DFT results

Zn₂PBr (No. 122)
functional: DFT (PBEsol)
electron effective mass m*: 0.15 m0

intermetallic WRh₃ (No. 194), scandium incorporated on the tungsten sublattice, 1 in 6
functional: r2SCAN meta-GGA
unit-cell parameter a: 5.469 Å
c: 4.366 Å
average bond length at the dopant site (12 nearest neighbors): 2.752 Å
volumetric strain based on volume per atom: 0.700 %

intermetallic Pd₂Bi (No. 36)
functional: MS-B86bl
computed band gap E_g: 0.00 eV
observed: Pd2Bi (phase not stated): band gap 0 eV (a metal, no gap)

In₂PSb (No. 46)
functional: DFT (PBEsol)
atomic volume: 29.8 A^3/atom

rhodium germanide (Rh₅Ge₃) (No. 55)
functional: r2SCAN meta-GGA
unit-cell parameter a: 5.480 Å
unit cell dimension b: 10.49 Å
c: 3.947 Å
mass per unit volume: 10.72 g cm⁻³
average nearest-neighbor distance: 2.430 Å
minimum distance between any two atoms: 2.398 Å
observed: a = 5.42, b = 10.32, c = 3.96 Å (cell quoted from ICSD 42776, on the paper's own axes), density 10.7 g/cm³

intermetallic YPd₃Au₄ (No. 139), (100)-oriented surface, 4.1 Å film
functional: HSE12
WF: 4.53 eV

copper ruthenium oxide (Cu₂Ru₃O₈) (No. 12), (100)-oriented surface, 9.4 Å film
functional: r2SCAN meta-GGA
average nearest-neighbor distance: 1.918 Å
separation of the film's two opposite outermost atomic planes: 7.856 Å
minimum distance between any two atoms: 1.826 Å

Li6TaNb4VCo6Al6 (P1)
functional: SG4
incompressibility: 137 GPa

body-centered tetragonal In, nickel at a substitutional site, 1 in 32
functional: DFT (PBEsol)
volumetric strain based on volume per atom: -1.560 %

KN₂O₂SF₅ (No. 11), chlorine incorporated on the sulfur sublattice, 1 in 4
functional: rVV10
total spin moment per cell: 1 μ_B
largest local spin magnetic moment μ_spin: 0.185 μ_B

intermetallic Sc₃Au₂Cu (No. 123)
functional: HSE12s
computed band gap E_g: 0.00 eV

PbSn5Te6 (C2/m)
functional: r2SCAN meta-GGA
unit-cell parameter a: 7.840 Å
unit cell dimension b: 13.58 Å
c: 7.840 Å
mass per unit volume: 6.612 g cm⁻³
average nearest-neighbor distance: 3.176 Å
β angle of the conventional unit cell: 109.5 °